Calculated properties

formula  symmetry  system  method  remark  result  experiment
hexagonal SrPdAg4  #187  (10-10) in-plane biaxial strain of -3%  LDA  -  D(E) averaged from about 0.2 eV below to about 0.2 eV above EF 0.282 states/eV per atom  -
Ag4Al  Immm  on the lattice of Mg4Al  PBEsol  -  average nearest-neighbor distance 3.070 Å; mean bond length between the Ag site and its 12 nearest neighbours 3.106 Å  -
Cu2HgGeS2Se2  C2  -  PBEsol  -  GH 26.30 GPa; polycrystalline Young's modulus (Hill) 70.36 GPa; VRH Poisson's ratio 0.338; vL (polycrystal) 4.181 km/s; speed of sound (shear waves, polycrystal) 2.070 km/s; Debye temperature from elastic constants 250.5 K  -
SnGeO2  P4/nmm  -1% uniaxial strain along [100]  r2SCAN+rVV10  -  softest optical mode frequency at q = 0 (negative if unstable) -58.04 cm-1  -
tetragonal Nb2Au  #129  -  r2SCAN  -  D(E) averaged from about 0.2 eV below to about 0.2 eV above EF 0.773 states/eV per atom; isotropically averaged Drude plasma energy 4.589 eV; in-plane Drude plasma frequency 4.598 eV; Drude ħω_p (c-axis component) 4.570 eV; product of resistivity and electron mean free path, averaged over directions 11.48 10⁻¹⁶ Ω m²; ρ0λ within the basal plane 10.79 10⁻¹⁶ Ω m²  -
LuO3  Cmcm  +2% biaxial strain in the (001) plane  optB88-vdW  -  D(E) averaged from about 0.2 eV below to about 0.2 eV above EF 1.089 states/eV per atom  -
rhombohedral Y2SnN  #166  -  PBEsol  -  softest optical mode frequency at q = 0 (negative if unstable) 86.01 cm-1; 300 K lattice-scattering resistivity in the basal plane 16.72 μΩ·cm; phonon-limited resistivity along the c axis at 300 K 64.42 μΩ·cm; total EPC strength λ 0.257; electronic MFP λe (T = 300 K) 10.22 nm  -
cubic Li3Tl  #225  external pressure of 4.5 GPa  SCAN  -  cell volume per atom 15.6 A^3/atom  Li3Tl (Fm-3m) at ambient pressure: volume = 18.55 Å³/atom (diffraction)
Sr3PbSe4  P4/mmm  -  HSE06  -  electron effective mass m* 0.19 m_0  -
monoclinic Ca2Sn3O8  #12  +1% strain applied along the [010] axis  r2SCAN  without LO-TO splitting  maximum zone-center phonon frequency (no LO-TO splitting) 625 cm-1  -
orthorhombic GaAl2SbAs2  #44  -  PBEsol  -  calculated minimum direct energy gap 1.033 eV  -
NaAg2TlCl6  R3  -  HSE06  without LO-TO splitting  maximum zone-center phonon frequency (no LO-TO splitting) 251 cm-1  -
tetragonal Mg2SeTe  #123  -  r2SCAN  -  ΔHf -1.17 eV atom⁻¹  -
SiGeO4  Cc  +1.6% biaxial strain in the (001) plane, other dimensions held  r2SCAN  -  smallest first-neighbour distance of silicon 1.619 Å  -
tetragonal HfTiNbSn  #99  -  PBEsol  -  D(E) averaged from about 0.2 eV below to about 0.2 eV above EF 0.710 states/eV per atom; average Fermi velocity 3.728 10⁵ m/s; GH 54.08 GPa; polycrystalline Young's modulus (Hill) 142.4 GPa; C11 175.6 GPa; C12 117.1 GPa  -
rhombohedral TiSn3S6Se2  #166  -  PET-MAD-S 1.6 (machine-learned potential)  -  ΔHf -0.73 eV atom⁻¹  -